Simulation summary

Formula  Space group  lab value  Functional  Mean atomic volume [Å^3/atom]
CdZnBe₃S₅  P2₁, #4  -  HSEsol  16.8
Cs₃Cu₃Mg₂ZnTe₆  Imm2, #44  -  DFT-r2SCAN  31.3
Ge₂NbOF₇  Pc, #7  -  r2SCAN+rVV10  14.5
TaTeCl3  P2/c  -  DFT-r2SCAN  28.7
HfTaSi  P-62m  -  DFT-r2SCAN  17.5
BAs3O6  P-1  -  HSEsol  16.3
TlSb₃₁O₄₈  P1, #1  -  r2SCANh  17.1
NbMoSe  P4/nmm, #129  -  r2SCAN+rVV10  18.4
MgGe₂Si₆Se₂  P3̄m1, #164  -  r2SCAN+rVV10  21.4
MgHfSe₃  P3̄1m, #162  -  DFT-r2SCAN  23.8
ilmenite-type silver bismuthate  -  volume 14.81 Å³/atom (diffraction)  DFT-HSE06  15.1
Rh5In4Al  C2/m  -  r2SCAN+rVV10  15.7
Ni₃CoTe₈  R3̄, #148  -  DFT-r2SCAN  22.3
TaMoB2  P21/m  -  DFT-r2SCAN  10.8
Cs₆Na₃Cl₂  P4/mbm, #127  -  r2SCAN+rVV10  61.0
ZrRuPo  F4̄3m, #216  -  DFT-r2SCAN  22.1